Simulation summary

compound & space group & case & functional & remark & result & measured \\
\hline
FeTaSe4 & Cm & sheet, 4 layers & PBE+D3(BJ) & doubtful & theoretical band gap 0.0 eV & - \\
AsMnO$_6$P & P312 & - & PBEsol & - & cell volume per atom 10 Å³ per atom & - \\
4H-tin(IV) sulfide & P6$_3$mc & - & PBE+D3(BJ) & - & theoretical smallest direct gap 1.443 eV & SnS2 (P-3m1): smallest direct gap = 2.88 eV (optical measurement) \\
rutile-type silicon dioxide & - & B-on-Si substitution (B$_{\mathrm{Si}}$), 1 out of 8 & LDA & - & a-axis lattice constant 4.200 Å; cell length c 2.647 Å; average of the 6 shortest interatomic distances from the doping site 1.904 Å; per-atom volume change ΔV/V$_0$ 0.816 % & - \\
alpha-sodium metaaluminate & - & (11$\bar{2}$0) surface, d$_{slab}$ = 4.3 Å & PBEsol+D3(BJ) & - & theoretical smallest direct gap 2.355 eV & - \\
Ge$_2$P$_3$Si & Cm & - & LDA & - & theoretical smallest direct gap 0.323 eV & - \\
Sb2SeTe2 & P1 & neutral Te vacancy (site 1 of 4), 30-atom cell, from the pure elements & PBE+D3(BJ) & doubtful: it includes the strain energy of another functional's geometry & formation enthalpy 1.9 eV & - \\
tetragonal chromium monoboride & - & (110) surface, d$_{slab}$ = 5.1 Å & PBEsol & - & surface formation energy 3.4 J m-2 & - \\
AlAs$_2$K$_2$Na & Ibam & - & PBE & - & a-axis lattice constant 6.808 Å; cell length b 15.11 Å; cell length c 6.522 Å; ρ 2.753 g/cm³; average nearest-neighbour interatomic distance 2.891 Å; mean bond length at the As site for 2-fold coordination 2.558 Å & density = 2.85 g/cm³ (orthorhombic, X-ray density) \\
shcherbinaite (vanadium(V) oxide) & - & (010) surface, d$_{slab}$ = 17.3 Å & PET-OMat-S+D3(BJ) (machine-learned potential) & - & surface formation energy 0.8 J m-2 & - \\
BiGe$_2$SbTe$_5$ & R3m & - & rev-vdW-DF2 & - & a-axis lattice constant 4.260 Å; cell length c 53.77 Å & - \\
GeSi & I$\bar{4}$m2 & neutral Ge vacancy (V$_{\mathrm{Ge}}$) (next to 4 Ge), supercell size: 30 atoms, chemical potential limit: Si-rich & SCAN & doubtful: it includes the strain energy of another functional's geometry & formation enthalpy 3.1 eV & - \\
BrCs$_4$P & R$\bar{3}$m & neutral Br vacancy (V$_{\mathrm{Br}}$), supercell size: 24 atoms & LDA & - & D(E) averaged from about 0.4 eV below to about 0.4 eV above E$_F$ 0.373 states/eV per atom & - \\
Ge$_3$MgMn$_6$Sn$_3$ & P$\bar{6}$m2 & - & r2SCAN & - & ρ 7.169 g/cm³; average nearest-neighbour interatomic distance 2.650 Å; a-axis lattice constant 5.247 Å; cell length c 9.014 Å; mean bond length at the Sn site for 6-fold coordination 2.735 Å; mean bond length at the Ge site for 6-fold coordination 2.668 Å & - \\
LaTe2 & Pma2 & (100) surface, 11.3 Å film & vdW-DF & doubtful: it includes the strain energy of another functional's geometry & surface formation energy 0.6 J m-2 & - \\
AgAl$_3$ & C2/m & (010) surface, d$_{slab}$ = 4.4 Å & EAM (force field) & - & surface formation energy 1.2 J m-2 & - \\
LaO$_{14}$Ta$_2$Y$_5$ & C2/m & - & r2SCAN & - & ρ 6.588 g/cm³; average nearest-neighbour interatomic distance 2.095 Å; a-axis lattice constant 7.392 Å; cell length b 10.59 Å; cell length c 7.531 Å; conventional unit cell angle β 90.04 deg & - \\
zinc tantalate & C2 & (001) surface, d$_{slab}$ = 17.5 Å & PBEsol & - & EA 2.2 eV & - \\
AlBaSi & P$\bar{6}$m2 & - & r2SCAN & - & D(E) averaged from about 0.2 eV below to about 0.2 eV above E$_F$ 0.466 states/eV per atom; mean magnitude of the group velocity on the Fermi surface 4.892 10⁵ m/s & - \\
Nb & Im-3m & (110) surface, 11.7 Å film & PBE & - & surface formation energy 2.1 J m-2 & Nb (Im-3m): mean surface energy = 2.1 J/m² (high temperature, near melting point) \\
lithium nitride hydride & I4$_1$/a & (001) surface, d$_{slab}$ = 12.3 Å & HSE06@PBE & - & ionization potential (IP) 3.2 eV & - \\
TaNbO5 & Pmn21 & (100) surface, 7.7 Å film & PBE & - & average nearest-neighbour interatomic distance 1.867 Å; film thickness (nucleus to nucleus) 6.359 Å; shortest interatomic distance d$_{min}$ 1.823 Å & - \\
TaWN2 & Imm2 & (100) surface, 8.8 Å film & PBE & - & theoretical band gap 0.0 eV & - \\
Co$_2$Fe$_2$Ni & C2/m & - & PET-OMat-S (machine-learned potential) & - & cell volume per atom 11 Å³ per atom & - \\
BiGeSbSe$_4$ & R3m & neutral Bi vacancy (V$_{\mathrm{Bi}}$), supercell size: 28 atoms & rev-vdW-DF2 & - & theoretical occupied-unoccupied gap 0.000 eV & - \\
AsPRu & Pmn2$_1$ & (100) surface, d$_{slab}$ = 7.3 Å & LDA & - & workfunction 4.8 eV & - \\
ZrSn3S8 & P2/m & sheet, 1 layer & PBE+D3(BJ) & - & average nearest-neighbour interatomic distance 2.569 Å; thickness between the outermost atoms 3.030 Å; a-axis lattice constant 3.652 Å; cell length b 12.71 Å & - \\
TaWMoN3 & P3m1 & Hf substituting for W, 1 in 4 & PBE & doubtful: it includes the strain energy of another functional's geometry & substitution energy E$_{sub}$ -3.6 eV & - \\
CoNi$_3$Si$_8$ & Pm$\bar{3}$m & neutral Co antisite on the Si site (Co$_{\mathrm{Si}}$), supercell size: 24 atoms & PBEsol & - & mean radial shift ⟨Δr⟩ of the defect's first neighbours (negative if inward) 0.063 Å; max. displacement of host atoms 0.079 Å & - \\
SeTeW & Pm & atomically thin sheet, layer count 2 & PBE+D3(BJ) & doubtful & workfunction 4.5 eV & - \\
W2GeSi3 & P4mm & (110) surface, 9.2 Å film & PBE & - & workfunction 4.4 eV & - \\
CGe$_2$Si & R3m & (11$\bar{2}$0) surface, d$_{slab}$ = 5.3 Å & PBE+D3(BJ) & doubtful & D(E) averaged from about 0.2 eV below to about 0.2 eV above E$_F$ 0.143 states/eV per atom & - \\